Computed values

Calculations on La$_{2}$Cd$_{3}$Ga$_{2}$ (space group C2/m, monoclinic) with HSE12 yield a theoretical energy gap of 0.00 eV.

With vdW-DF2, we obtain for the neutral point defect He$_{\mathrm{i}}$ in Sc$_{3}$Ir$_{2}$Cu (space group Cmmm, orthorhombic) (supercell of 24 atoms) a DOS within ~0.4 eV of E$_{F}$ of 0.491 states/eV per atom.

Calculations on a neutral H interstitial in Sc4BiSb2 (space group I-42d) (28-atom cell, from the pure elements) with OFR2 (remark: doubtful: it includes the strain energy of another functional's geometry) yield an E$_{form}$ of -0.30 eV.

With DFT (r2SCAN), we obtain for In3Ga2P3Sb2 (space group Cm) a unit-cell edge length a of 13.99 angstrom, a cell parameter along the b axis of 4.226 angstrom and a cell parameter along the c axis of 10.34 angstrom.

With DFT (r2SCAN), we obtain for the (100) surface of Cd3Zn2S5 (space group Imm2) (7.9 Å film) a γ$_{surf}$ of 0.46 J/m2.

Calculations on NaCdAs (space group Pnma, orthorhombic) with DFT (PBEsol) yield an average volume per atom of 22.3 Å3/atom. Measurements on it find a volume of 22.71 Å³/atom (diffraction).

With r2SCAN+rVV10, we obtain for WMo$_{3}$SSe$_{7}$ (space group Pm, monoclinic) a unit-cell edge length a of 5.694 angstrom, a cell parameter along the b axis of 3.288 angstrom and a cell parameter along the c axis of 13.05 angstrom.

With hybrid DFT (HSE06), we obtain for a (100)-oriented NbGeAs surface (space group P4/nmm, tetragonal) (thickness t = 10.7 Å) (remark: doubtful: it includes the strain energy of another functional's geometry) a γ$_{surf}$ of 1.69 J/m2.

With hybrid DFT (HSE06), we obtain for the (010) surface of Ba2Si (space group Pnma) (13.2 Å film) an ionisation energy of 2.33 eV.

Calculations on the (010) surface of Sn5S6 (space group C2/m) (11.2 Å film) with DFT (PBEsol) yield a CBM depth below vacuum of 4.48 eV.

With hybrid DFT (HSE06), we obtain for the point defect Li$_{\mathrm{Mg}}$ in MgHgTe$_{2}$ (space group P3m1, trigonal) (1 in every 9 substituted) a theoretical widest band gap in the vicinity of the Fermi level of 1.006 eV and a theoretical energy gap between occupied and unoccupied states of 0.000 eV.

With PET-OMat-S (machine-learned potential), we obtain for the point defect Fe$_{\mathrm{Co}}$ in Mn$_{6}$CoPt (space group P4/mmm, tetragonal) (1 in every 4 substituted) an energy of substitution of 0.25 eV.